SrZrN2 [R-3m] by DFT (PBEsol) -> V/N 14.3 A^3/atom
CsRbCaI4 [I4mm, No. 107] by DFT (PBEsol) -> V/N 48.2 A^3/atom
YTiGe [P4/nmm, No. 129] by DFT (PBEsol) -> V/N 20.3 A^3/atom [observed: volume = 20.85 Å³/atom (diffraction)]
YPd2Al3 [P6/mmm, No. 191] by r2SCAN+SOC -> V/N 17.4 A^3/atom
LaHfAs [P4/nmm, No. 129] by hybrid DFT (HSE06) -> V/N 24.4 A^3/atom
Pt2AgAu5 [I4/mmm], -1% uniaxial strain along [110] by DFT (r2SCAN) -> V/N 16.8 A^3/atom
NiPtCl6 [R-3, No. 148] by BLYP -> V/N 22.5 A^3/atom
double perovskite Ba2MnWO6 [Fm-3m, No. 225] by DFT (r2SCAN) (remark: not the ground state) -> V/N 13.8 A^3/atom
NH4At [Imm2, No. 44] by N12 -> V/N 18.1 A^3/atom
BaNiZn [P-6m2, No. 187] by DFT (LDA) -> V/N 22.6 A^3/atom
cubic GaP by PBEsol+D3(BJ) -> V/N 20.1 A^3/atom [observed: volume = 20.24 Å³/atom (diffraction)]
Ga4P2AsSb [P-4m2] by GFN1-xTB (tight binding) -> V/N 24.3 A^3/atom